1. V4AgAlC2 (P-6m2, No. 187): DFT-PBEsol elastic constant C33 313.9 GPa, elastic constant C44 84.15 GPa, Poisson's ratio (Hill average) 0.254, longitudinal speed of sound in a polycrystal 7.157 km/s, transverse speed of sound in a polycrystal 4.109 km/s, elastic Debye temperature 594.3 K
2. Na2PdPtP2S8 (Fmmm, No. 69): MACE-MPA-0 (machine-learned potential) volume 24 Å³ per atom
3. PbCdSn2Se4 (P2/m, No. 10), -0.75% uniaxial strain along [100]: r2SCAN+SOC energy relative to the unstrained cell 0.241 meV/atom, uniaxial stress, positive in tension -0.389 GPa
4. KAgSe (P4/nmm, No. 129), +1.8% shear strain between [001] and [110]: DFT-PBEsol energy relative to the unstrained cell 0.322 meV/atom, shear stress 0.229 GPa
5. KNaZnTe2 (I-4m2): DFT-HSE06 density 3.979 g/cm³, mean distance to the nearest neighbour 3.056 Å, lattice constant a 4.591 Å, lattice constant c 15.15 Å, mean distance from the Zn site to its 8 nearest neighbours 3.051 Å
6. Ba3S2Te (P-3m1): PBEsol+D3(BJ) mean electron mass 0.37 electron masses
7. D022 MoNi3 (I4/mmm, No. 139): rSCAN volume 12 Å³ per atom [observed: MoNi3 (Pmmn): volume 11.90 Å³/atom (diffraction)]
8. Ca2AuGa3 (Cm), -0.8% uniaxial strain along [001]: DFT-HSE06 calculated band gap 0.0 eV
9. NiRu (Pm-3m, No. 221), on the lattice of NiMn: WC calculated band gap 0.0 eV
10. indium vanadate (InVO4) (Cmcm, No. 63), +0.75% shear strain between [010] and [001]: DFT-HSE06 (remark: without LO-TO splitting) top optical phonon 978 cm⁻¹ [observed: unstrained InVO4 (Cmcm): highest zone-centre phonon 918 cm⁻¹ (Raman)]
11. MgHfPd2 (Fm-3m, No. 225): DFT-HSE06 lowest optical phonon at the zone centre (negative if imaginary) 96.44 cm⁻¹
12. Zr2TiTe6 (R-3, No. 148): rVV10 density of states within about 0.2 eV of the Fermi level 0.438 states/eV per atom, shear modulus (Hill average) 18.73 GPa, Young's modulus (Hill average) 46.80 GPa, elastic constant C11 69.95 GPa, elastic constant C12 17.94 GPa, elastic constant C13 16.70 GPa
13. YZn2AlSi (Imm2): DFT (LDA) volume 17 Å³ per atom
14. 1T-Li2NiO2: PBE0-1/3 net moment 0.4 μB per atom
15. NbTiMn4 (F-43m): DFT-PBEsol (remark: without LO-TO splitting) top optical phonon 371 cm⁻¹
16. PtAu2 (C2/m, No. 12), +2.4% uniaxial strain along [100]: DFT-HSE06 volume 17 Å³ per atom
17. BaCaIrAgN (Imma, No. 74): DFT (LDA) density of states within about 0.4 eV of the Fermi level 0.357 states/eV per atom, highest zone-centre vibration of the computed cell 923.1 cm⁻¹
18. Zr5Cr (P4/mmm, No. 123): DFT-r2SCAN volume 22 Å³ per atom
19. tantalum tetratelluride (TaTe4) (P4/mcc, No. 124), +1.12% shear strain between [110] and [001]: PET-OMat-S (machine-learned potential) lowest optical phonon at the zone centre (negative if imaginary) 64.19 cm⁻¹
20. ordered TiIn0.5Ga0.5 (P4/mmm, No. 123): DFT-HSE06 volume 17 Å³ per atom
21. Se2O (C2): r2SCAN+D3(BJ) (remark: doubtful: it relaxed to a cell whose proportions differ from the given one's by over 8%; without LO-TO splitting) top optical phonon 491 cm⁻¹
22. Ta2Sn2S7Se (P3m1), -0.75% uniaxial strain along [11-20]: r2SCAN+SOC density of states within about 0.4 eV of the Fermi level 0.299 states/eV per atom
23. Sn5PbSiO8 (Imm2, No. 44): MACE-MPA-0+D3(BJ) (machine-learned potential) energy of formation -1.8 eV per atom
24. BaPdZn2Sn (Imm2, No. 44), at 2 GPa: DFT-PBEsol (remark: without LO-TO splitting) top optical phonon 188 cm⁻¹